B-Ta2O5 was studied in hybrid DFT (HSE06), where its volume equals 12 Å³ per atom. Experiment gives Ta2O5 (Pmmm) a volume of 12.73 Å³/atom (diffraction). Within DFT (r2SCAN), Mo5Nb4Na4O27 in C2, monoclinic is found to have a net magnetic moment of 0.0 μB per atom. TaP in P-6m2 was studied in DFT (r2SCAN), where its density equals 11.15 g/cm³, its energy above competing phases equals 5 meV/atom, its cohesive energy equals 6.69 eV/atom and its states at Fermi level equals 0.14 per eV per atom. When TaP (I41md) is measured, the density is 11.1 g/cm³. Within DFT (r2SCAN), ZnLiNaS2 in P3m1, trigonal is found to have a net magnetic moment of 0.0 μB per atom. Within r²SCAN+D4, MoP2Se2 in P3m1, trigonal is found to have a formation energy of -0.4 eV per atom. Within DFT (PBEsol), NiAs-type LaI is found to have a phonon-limited resistivity at 77 K by Ziman's formula of 5.41 μΩ cm, a rise of the phonon-limited resistivity with temperature at 300 K of 0.34 % per K, a Drude lifetime of the electrons at 300 K of 20.6 fs and a plasma energy in PBEsol of 3.02 eV. Within r²SCAN+rVV10, K3SeF in Pnma, orthorhombic is found to have a density of 2.75 g/cm³ and a cohesive energy of 3.25 eV/atom. CaVO3Cl in Pnma was studied in DFT (r2SCAN), where its formation energy equals -2.8 eV per atom.